First-principles data

Calculations on trigonal Ga2S2Se (space group P-3m1) (at a pressure of 1.5 GPa) with PBE+D3(BJ) yield a V/N of 21.9 Å³/atom.
As measured, AgF2 (Pbca) has a formation enthalpy of -360.1 kJ/mol (at 298 K, from a thermochemical table). Calculations on monoclinic silver(II) fluoride (space group P21/c) with r²SCAN+rVV10 (remark: doubtful: it includes the strain energy of another functional's geometry) yield an E_form of -1.32 eV atom⁻¹.
Calculations on tetragonal BaWGe (space group P4/nmm) with LDA yield a DOS within ~0.2 eV of EF of 0.462 states/eV per atom.
With r2SCAN, we obtain for an atomically thin sheet of V2Se3Te a magnetic moment per atom of 0.33 μB/atom.
Calculations on orthorhombic SnSi4C5 (space group Imm2) (ε_biax = +1% in the (001) plane, all other strains zero) with PBEsol (remark: doubtful) yield a direction-averaged optical dielectric constant of 7.809 and an orientationally averaged refractive index in the long-wavelength limit of 2.794.
Calculations on trigonal BiSb5Te6 (space group P3m1) (uniaxial [11-20] strain of +1%, laterally clamped) with PBE+D3(BJ) yield an average nearest-neighbor distance ⟨dNN⟩ of 3.034 Å, a d_min(Te–first shell) of 3.009 Å and a maximum distance from Te to its first-shell neighbors of 3.410 Å.
With PBE+D3(BJ), we obtain for trigonal NbWS3Se (space group P3m1) ([11-20] axis strained uniaxially by -1%) a lattice constant a of 3.258 Å, a lattice parameter c of 12.14 Å, a crystallographic density Dx of 6.765 g/cm³, an average nearest-neighbor distance ⟨dNN⟩ of 2.453 Å, a d_min(Nb–first shell) of 2.452 Å and a maximum distance from Nb to its first-shell neighbors of 2.461 Å.
Calculations on trigonal InB2N2P (space group P3m1) with PBE yield a calculated energy gap of 0.38 eV.
When unstrained SiC (cubic, F-43m) is measured, the smallest direct gap is 6.0 eV (300 K). Calculations on zincblende silicon carbide (ε_biax = +2% in the (111) plane, all other strains zero) with PBE yield a calculated minimum vertical band gap of 4.378 eV.
Calculations on tetragonal K3MgMn2F9 (space group P4/mmm) with PBE+U yield a max. atomic spin moment ms of 4.670 Bohr magnetons.
In the lab, SrTiO3 (Pm-3m) shows a volume of 11.85 Å³/atom (diffraction). Calculations on orthorhombic strontium titanate (space group Amm2) with rigid-ion Morse (force field) (remark: doubtful) yield a V/N of 12.1 Å³/atom.
With PET-OMat-S (machine-learned potential), we obtain for HfSnW2N4O4 (space group Cm) a modulus of rigidity (Hill average) of 63.51 GPa, a Young's modulus (Voigt–Reuss–Hill average) of 171.5 GPa, a Hill-averaged Poisson ratio of 0.350, an aggregate compressional wave velocity VP of 5.989 km s⁻¹, a vt (polycrystal) of 2.877 km s⁻¹ and a Debye temperature from elastic constants of 398.1 K.